Computed values

crystal & symmetry & system & method & remark & result & experimental value \\
\hline
HfO₂ (hafnium(IV) oxide) & Pca2₁ & (100)-oriented surface, 10.4 Å thick film & HSE06@PBE & - & ionization energy 8.4 eV & - \\
ordered Ge₂.₅Si₁.₅C & R3m & - & PBEsol & - & density of states within about 0.2 eV of the Fermi energy 0.138 states/eV per atom & - \\
MoVSe4 & P-6m2 & Bi substituting for Mo, 1 in 4 & PBEsol & - & density of states within about 0.4 eV of the Fermi energy 0.571 states/eV per atom; spin polarisation in the vicinity of the Fermi level -14.16 %; total spin magnetic moment of the cell 2.856 μB; highest spin moment of any atom 0.706 μB & - \\
AlBN₂ & - & atomically thin sheet & MS2 & doubtful: it includes the strain energy of another functional's geometry & mixing energy relative to isostructural BN and AlN sheets 302.8 meV per atom & - \\
MnS & R-3m & neutral Mn vacancy, 28-atom cell & rSCAN & doubtful: the moment doesn't fit the electron count, so bands are partly filled on this k-mesh & total spin magnetic moment of the cell 3.473 μB; highest spin moment of any atom 4.198 μB & - \\
B2 HfRu & Pm-3m & (110) surface, 9.1 Å film & r2SCAN & - & workfunction 4.5 eV & - \\
wurtzite cadmium(II) telluride & - & neutral H interstitial, 36-atom simulation cell & PBE+D3(BJ) & - & theoretical largest gap near EF 0.737 eV; theoretical occupied-unoccupied gap 0.000 eV & CdTe (P63mc): band gap = 1.47 eV (film, UV-Vis absorption) \\
rock-salt CaO & Fm-3m & - & PBEsol & - & lattice constant a 4.776 Å; volumetric mass density 3.419 g/cc; mean nearest-neighbor separation 2.388 Å; smallest interatomic separation 2.388 Å & a = 4.8 Å (cF8), density = 3.32 g/cm³ (theoretical density) \\
CdIrTh & P6̄2m & - & r2SCAN & - & density of states within about 0.4 eV of the Fermi energy 0.679 states/eV per atom & - \\
Cd₂Se₂TeZn & P3m1 & (112̄0)-oriented surface, 6.6 Å thick film & r2SCAN & - & surface energy per unit area 0.4 J/m2 & - \\
AuCoCuIn & F4̄3m & - & LDA & doubtful & net spin moment 0.0 μB/atom & - \\
Ge₂SiSn₃ & P3m1 & - & PET-OMAD-S (machine-learned potential) & - & bulk elastic modulus 52 GPa & - \\
chalcopyrite In₀.₅Ga₀.₅P & - & (110)-oriented surface, 4.0 Å thick film & PBEsol & - & surface energy per unit area 0.6 J/m2 & - \\
Ni3RuSi8 & Pm-3m & - & PET-OMat-S (machine-learned potential) & - & bulk elastic modulus 156 GPa & - \\
YTiGe & P4/nmm & neutral Y-on-Ti antisite, 24-atom cell & optB88-vdW & - & density of states within about 0.4 eV of the Fermi energy 1.061 states/eV per atom & - \\
Cu₅Mg₃ & Amm2 & (010)-oriented surface, 17.9 Å thick film & PET-MAD-S 1.6 (machine-learned potential) & - & surface energy per unit area 1.5 J/m2 & - \\
ordered Cd₀.₆Zn₀.₄S₀.₆Se₀.₄ & R3m & (112̄0)-oriented surface, 6.1 Å thick film & PBEsol & - & ionization energy 5.8 eV & - \\
CHf₄N₃ & I4/mmm & neutral Hf vacancy (next to 2 C and 4 N), 32-atom supercell, elemental reference states & PBEsol & - & E_f 4.4 eV & - \\
antifluorite Li2S & Fm-3m & - & HSE03 & - & theoretical largest gap near EF 4.136 eV; theoretical occupied-unoccupied gap 4.136 eV & - \\
TiAs & P63/mmc & (11-20) surface, 5.4 Å film & PBEsol & - & surface energy per unit area 1.6 J/m2 & - \\
BeS₃Zn₂ & P3m1 & (112̄0)-oriented surface, 7.3 Å thick film & PET-MAD-S 1.6 (machine-learned potential) & - & surface energy per unit area 0.5 J/m2 & - \\
hexagonal cadmium monosulfide & - & (101̄0)-oriented surface, 7.2 Å thick film & PBE0@PBE & - & theoretical band gap 3.2 eV & bulk CdS (P63mc): band gap = 2.4 eV (295 K) \\
ordered In₀.₅Al₀.₅N & Pna2₁ & (100)-oriented surface, 8.6 Å thick film & LAK & - & E_vac − E_CBM 4.0 eV & - \\
ordered Ge₀.₂Si₀.₈ & C2/m & (100)-oriented surface, 16.9 Å film with H-terminated surfaces & MACE-MPA-0 (machine-learned potential) & - & surface energy γ relative to the bulk crystal and gas-phase H₂ 0.197 J/m2 & - \\
α-AlHO₂ & - & (010)-oriented surface, 5.7 Å thick film & r2SCAN & - & ionization energy 7.5 eV & - \\
Al3InN2As2 & P3m1 & - & MACE-MPA-0 (machine-learned potential) & - & heat of formation -0.5 eV/atom & - \\
AgSrZn₂ & P4/mmm & (110)-oriented surface, 4.9 Å thick film & r2SCAN & - & surface energy per unit area 0.4 J/m2 & - \\
wurtzite indium mononitride & - & (101̄0)-oriented surface, 12.2 Å thick film & r2SCAN & - & theoretical minimum direct band gap 0.350 eV & bulk InN (P63mc): band gap = 0.69 eV \\
CoNiSi4 & R-3m & (11-20) surface, 7.6 Å film & PBE & - & mean nearest-neighbor separation 2.327 Å; slab thickness d between the centres of the outermost atoms 5.844 Å; smallest interatomic separation 2.300 Å & - \\
Sn2Ge2H & - & sheet, with Br for the outermost H & PBEsol & doubtful & workfunction 5.8 eV & - \\
zinc-blende GaP & F-43m & (110) surface, 7.7 Å film & CHGNet 0.3.0+D3(BJ) (machine-learned potential) & - & surface energy per unit area 0.7 J/m2 & surface energy = 1.5 J/m² (single crystal, (110) face, indentation bend fracture) \\
rock-salt strontium monosulfide & Fm3̄m & - & PBE & - & average volume per atom 28 A^3/atom & volume = 27.14 Å³/atom (diffraction) \\